{"compound": "U3ZrSb5", "space_group": "P63/mcm", "method": "r2SCAN+rVV10", "total magnetic moment per atom [Bohr magnetons per atom]": 0.9}
{"compound": "Ba3AgFeS5", "space_group": "P-1", "method": "r2SCAN+rVV10", "total magnetic moment per atom [Bohr magnetons per atom]": 0.0}
{"compound": "Eu1 La1 O6 Sc1 Zr1", "space_group": "P21", "system": "U: 5, valence: 2", "method": "r2SCAN+U, with Eu²⁺ and U = 5 eV", "highest filled 4f level in r2SCAN+U [eV]": 2.3, "lowest-lying empty 4f level position calculated with r2SCAN + Hubbard U [eV]": 13.0}
{"compound": "Bi4 Nb5", "space_group": "I4/m", "method": "DFT-r2SCAN", "enthalpy of formation [eV/atom]": 0.0}
{"compound": "Mg1 O6 Os2", "space_group": "P42/mnm", "method": "DFT-r2SCAN", "total magnetic moment per atom [Bohr magnetons per atom]": 0.0}
{"compound": "KMn2FeS4", "space_group": "P2/c", "method": "DFT-r2SCAN", "remark": "the magnetic order is undecided", "max. atomic moment [μ_B]": 3.92, "spontaneous magnetization [T]": 0.00}
{"compound": "Fe2TiAl", "space_group": "Fm-3m", "observed": "Fe2TiAl (phase not stated): saturation moment per atom = 0.0275 μB (4.2 K)", "method": "DFT-r2SCAN", "max. atomic moment [μ_B]": 0.79, "spontaneous magnetization [T]": 0.23, "abs(P(EF)) [%]": 93, "energy change from FM to the most stable non-FM ordering [meV per magnetic atom]": 26}
{"compound": "Bi2 Cl3 Ga1 Te3", "space_group": "P31m", "method": "r2SCAN+rVV10", "average volume per atom [A^3/atom]": 31}
{"compound": "Fe2 O4 Zn1", "space_group": "R3m", "observed": "Fe2 O4 Zn1 (Fd-3m): volume = 10.74 Å³/atom (diffraction)", "method": "DFT-PBE", "average volume per atom [A^3/atom]": 11}
{"compound": "ordered In0.5Al0.5F2", "space_group": "P3221", "method": "DFT-PBE", "calculated Eg^dir [eV]": 4.30}
{"compound": "Pt5 Sb1 Te4", "space_group": "R3m", "method": "DFT-r2SCAN", "E_hull (compound itself excluded from the hull) [meV per atom]": 23, "D(EF) [per eV per atom]": 0.42}
{"compound": "F6 Na1 V2", "space_group": "P42/mnm", "method": "DFT-r2SCAN", "density [g/cm³]": 3.60, "atomisation energy per atom [eV/atom]": 4.93, "D(EF) [per eV per atom]": 0.318}